Simulation summary

LiAlP2S6, Se on the P site (Se_{P}) in a sheet, site fraction 1/8 | MS0 (remark: doubtful) | E_vac − E_CBM 4.72 eV
Ti8GaC4 (I4/m), Zr on the Ti site (Zr_{Ti}) (site 2 of 2), dopant: Zr, 12.5% | r²SCAN | unit cell dimension a 10.66 Å | c-axis length 3.136 Å | ⟨dNN⟩ (dopant site, 3-fold coordination) 2.275 Å | ΔV_atom/V_atom 2.955 %
K2AuAgO4 (Amm2) | PBEsol | B0 33 GPa
TaW2ReSe8 (Pmm2) | r²SCAN+D3(BJ) | calculated density 9.221 g/cm^3 | mean nearest-neighbour (NN) spacing 2.528 Å | unit cell dimension a 3.359 Å | length of lattice vector b 12.70 Å | c-axis length 5.769 Å | average distance from W to its 6 nearest neighbors 2.537 Å
Ti2Al (P-62m), (10-10) facet, thickness t = 4.3 Å | r²SCAN+D3(BJ)-ATM | surface energy 2.03 J/m2
MnFe3PtNi3 (P4mm), (110) facet, thickness t = 7.3 Å | WC (remark: doubtful: it includes the strain energy of another functional's geometry) | surface energy 2.59 J/m2
ZrPd5Ag2 (I4/mmm) | r²SCAN | density of states within about 0.4 eV of the Fermi energy 0.339 states/eV per atom
angelellite (Fe4As2O11) (P-1) | PBEsol+DMFT (remark: not the ground state) | computed E_gap 3.55 eV
MgCd2Te3 (Cc), (010) facet, thickness t = 13.7 Å | r²SCAN | valence band maximum below the vacuum level 5.69 eV
La2PbI2 (R-3m), neutral La-site vacancy (V_{La}), supercell size: 35 atoms | r²SCAN+D3(BJ) | average outward breathing displacement of the defect's nearest neighbours -0.049 Å | maximum change in position of a host atom 0.194 Å
Pb7Se3Te4 (Cm), neutral Se-site vacancy (V_{Se}) (site 2 of 3), supercell size: 42 atoms | LDA | computed largest eigenvalue gap in the neighborhood of the Fermi level 0.456 eV | computed ε(lowest unoccupied) − ε(highest occupied) 0.456 eV
Ba2ZrTiO6 (Fm-3m) | HSE06 | computed largest eigenvalue gap in the neighborhood of the Fermi level 3.856 eV | computed ε(lowest unoccupied) − ε(highest occupied) 3.856 eV; vs measured: Ba2ZrTiO6 (alloy, Pm-3m): band gap = 3.3 eV (diffuse reflectance)
ZrTa8Nb2, (001) film, about 7 Å thick (on the ordered crystal's own axes), with W for the outermost Ta | PBEsol | mean nearest-neighbour (NN) spacing 2.675 Å | thickness between the outermost atoms 5.879 Å | shortest interatomic distance between a substituted site and the remainder of the film 2.610 Å
Mg2Y3Au3Zn (Cm), neutral Au-site vacancy (V_{Au}) (next to 2 Mg, 6 Y and 1 Zn), 27-atom cell, chemical potentials of the pure elements | r²SCAN | ΔEf 2.58 eV
SrH12O6Cl2 (P321), Br substituting for Cl, 1 in 4 | HSE06 | unit cell dimension a 8.043 Å | c-axis length 4.225 Å | ⟨dNN⟩ (dopant site, 6-fold coordination) 2.358 Å | ΔV_atom/V_atom 2.077 %
HfCoNiSi3 (R3m), Al on the Ni site (Al_{Ni}), site fraction 1/4 | AM05 | density of states within about 0.4 eV of the Fermi energy 0.437 states/eV per atom